Simulation summary

ordered Hf0.5Zr0.5C in No. 123, (110) surface plane, 7.0 Å film by LDA => work function 3.90 eV
PdSiTi in No. 216, (110) surface plane, 6.2 Å film by WC => work function 3.87 eV
FeB-type zirconium monosilicide, (001) surface plane, 7.9 Å film by BLYP => work function 3.18 eV
dicalcium nitride in No. 166, (10-11) surface plane, 9.1 Å film by GGA-PBEsol => work function 2.40 eV; vs experiment: Ca2N (R-3m): work function = 3.5 eV (photoemission)
Al2Ga2GePd in No. 160, (11-20) surface plane, 8.6 Å film by GGA-PBEsol => work function 4.49 eV
Cu3InO2 in No. 166, (0001) surface plane, 9.7 Å film by GGA-PBEsol => work function 4.58 eV
Co2NiCu2 in Immm, (001) surface, 6.2 Å film by r²SCAN => work function 4.29 eV
monoclinic nickel diphosphide in No. 15, (001) surface plane, 9.7 Å film by GGA-PBE => work function 4.97 eV
ordered Hf0.5Zr0.5Si in No. 11, (010) surface plane, 7.6 Å film by WC => work function 3.40 eV
PtRu in No. 187, (11-20) surface plane, 5.5 Å film by vdW-DF-cx => work function 5.11 eV
ordered Ta0.5Nb0.5N in No. 187, (11-20) surface plane, 7.3 Å film by GGA-PBEsol => work function 4.30 eV
Fe in Fm-3m, (111) surface, 5.9 Å film by LDA (remark: doubtful) => work function 5.53 eV; vs experiment: Fe (Im-3m): work function = 4.81 eV ((111) face)
β-tungsten diphosphide, (010) surface plane, 22.4 Å film by GGA-PBEsol => work function 4.94 eV
WTe2 in Pmn21, sheet, 2 layers by rev-vdW-DF2 => work function 4.44 eV; vs experiment: WTe2 (Pmn21): work function = 4.9 eV ((001) face, laser ARPES)
FeB-type titanium monosilicide, (001) surface plane, 5.0 Å film by GGA-PBEsol => work function 4.36 eV
Na3Pb2 in No. 12, (110) surface plane, 10.1 Å film by LDA => work function 2.52 eV
CuRuTi2 in No. 123, (110) surface plane, 4.3 Å film by rev-vdW-DF2 => work function 4.40 eV
NiPt5Si3 in No. 38, (010) surface plane, 22.5 Å film by r²SCAN => work function 5.16 eV
copper iron selenide in No. 156, (11-20) surface plane, 3.9 Å film by GGA-PBEsol => work function 5.15 eV
AgAu in No. 166, (11-20) surface plane, 8.8 Å film by GGA-PBE => work function 4.50 eV
FeNiB2 in P21/m, (010) surface, 10.6 Å film by r²SCAN => work function 5.29 eV
Bi2MgNi2Ti in No. 160, (11-20) surface plane, 6.4 Å film by PW91 => work function 4.24 eV
AuNiPdSn in No. 156, (11-20) surface plane, 8.0 Å film by GGA-PBEsol => work function 4.71 eV
CoNi2Si6 in No. 71, (001) surface plane, 5.7 Å film by GGA-PBEsol => work function 5.04 eV
anti-rutile dititanium nitride, (001) surface plane, 7.6 Å film by GGA-PBE => work function 3.17 eV
CoRuSi2 in No. 4, (100) surface plane, 9.1 Å film by GGA-PBE => work function 4.40 eV
Co2Cu in I4/mmm, (110) surface, 5.4 Å film by GGA-PBE => work function 4.73 eV
WReSe4 in P-1, sheet, 1 layer by GGA-PBE => work function 4.74 eV
nickel(II) oxide, (001) thin film, about 8 Å thick by WC (remark: not the ground state; doubtful) => work function 4.44 eV
boron nitride, (110) thin film, about 8 Å thick, with In for the outermost B by GGA-PBEsol => work function 4.01 eV
tantalum phosphide in No. 187, (11-20) surface plane, 9.9 Å film by WC (remark: doubtful) => work function 4.21 eV
HfN3TiZr in No. 44, (010) surface plane, 6.7 Å film by GGA-PBEsol => work function 2.47 eV